Computed values

| compound | symmetry | case | functional | remark | result | expt. |
|---|---|---|---|---|---|---|
| FeB-type TiSi | Pnma | -1% uniaxial strain along [010] | PET-OMat-S (machine-learned potential) | - | cell volume per atom 14.9 Å3/atom | - |
| MgSnSeTe | R3m | - | LDA | doubtful: the gap is so narrow that the bands may be inverted | effective mass of electrons 0.28 m₀ | - |
| WVN2 | Imm2 | uniaxial strain ∥ [001]: +2.4% | MACE-MPA-0 (machine-learned potential) | - | strain energy per atom 6.838 meV/atom; uniaxial stress σ (positive in tension) 9.459 GPa | - |
| ordered W0.5Mo0.5S2 | P-6m2 | - | revPBE | - | calculated smallest valence-to-conduction band gap at the same k-point 1.546 eV | W0.5Mo0.5S2 (alloy, P63/mmc): smallest direct gap 1.85 eV (photoluminescence) |
| CdCs2Se2O6 | R-3m | - | revTPSS | - | effective mass of electrons 0.64 m₀ | - |
| AlB5As6 | Pm | +1% biaxial strain parallel to (100) | GFN1-xTB (tight binding) | - | strain energy per atom 2.633 meV/atom; average of the two in-plane principal stresses (tension taken as positive) 2.885 GPa | - |
| Zr2PbBaO6 | Amm2 | +2.4% biaxial strain parallel to (001) | r²SCAN+rVV10 | - | calculated smallest valence-to-conduction band gap at the same k-point 3.749 eV | - |
| ilmenite NaSbO3 | R-3 | +0.5% biaxial strain in the (0001) plane | LDA | - | cell volume per atom 12.9 Å3/atom | unstrained NaSbO3 (R-3): volume 12.92 Å³/atom (diffraction) |
| R-Nb2O5 | C2/m | - | MACE-MPA-0+D3(BJ) (machine-learned potential) | - | relative total energy (C2/c phase taken as zero) 6.99 meV/atom | - |
| Al2CuRu | Cmmm | (100) plane strained biaxially by -1.5%, remaining dimensions unchanged | PET-MAD-S 1.6 (machine-learned potential) | - | strain energy per atom 6.992 meV/atom; average of the two in-plane principal stresses (tension taken as positive) -5.950 GPa | - |
| ZnHg2Se3 | I-4m2 | - | PBEsol | - | ΔH_f -0.34 eV per atom | - |
| MoTaN | P4/nmm | - | PBE | - | cell volume per atom 12.5 Å3/atom | volume 12.34 Å³/atom (diffraction) |
| ordered Sn0.25Si1.25Ge0.5C | R3 | - | HSE06@PBE | - | calculated smallest valence-to-conduction band gap at the same k-point 1.399 eV | - |
| ZrCeBa2O6 | P4/mmm | uniaxial strain ∥ [110]: -1.2% | SevenNet-0 (machine-learned potential) | - | cell volume per atom 16.5 Å3/atom | - |
| GeSb2Se4 | - | sheet, uniaxial ΔL/L_0 = +1% along the in-plane direction orthogonal to a shortest lattice vector | HSEsol | doubtful: the step to a band edge, which was taken from another method's bands, may not hold here | calculated bandgap energy 0.35 eV | - |
| Sc2GeSi | Amm2 | -0.5% biaxial strain in the (001) plane | PBEsol | - | length of lattice vector a 3.668 Å; unit-cell edge length b 3.945 Å; c-axis length 9.928 Å; ρ_calc 4.407 g/cc; average nearest-neighbor distance 2.619 Å; shortest bond length from Sc to its first coordination sphere 2.729 Å | - |